Crystal, Symmetry, System, Method, Volume [Å3/atom], lab value
Zn7GeO8, Cm, -, rev-vdW-DF2, 10.8, -
cubic zirconium nitride, -, -, DFT (PBE), 12.2, volume 11.99 Å³/atom (diffraction)
TiBiFe2O6 (titanium bismuth iron oxide), "R3, #146", -2.4% uniaxial strain along [0001], MACE-MPA-0 (machine-learned potential), 12.1, -
ZrSiO4, I41/amd, -, DFT (PBE), 11.2, volume 10.95 Å³/atom (diffraction)
HfSi5N8, "Pm, #6", -, DFT (PBEsol), 11.5, -
gallium oxide, "P-3m1, #164", -, DFT (r2SCAN), 10.6, "Ga2O3 (C2/m): volume 10.44 Å³/atom (273 K, diffraction)"
MoSTe, R3m, -, r2SCAN+rVV10, 21.3, -
Mg5ZnO6 (magnesium zinc oxide), "Cmmm, #65", -, PET-OMat-S (machine-learned potential), 9.7, -
BeTe2, Pa-3, -, PET-OMat-S+D3(BJ) (machine-learned potential), 22.1, -
Ta2S5, Cmmm, -, DFT (r2SCAN), 24.6, -
magnesium aluminate spinel, -, -, DFT (PBE), 9.8, volume 9.42 Å³/atom (diffraction)
Mo4S7Se, "Cm, #8", +1.5% uniaxial strain along [010], PET-MAD-S 1.6+D3(BJ) (machine-learned potential), 18.4, -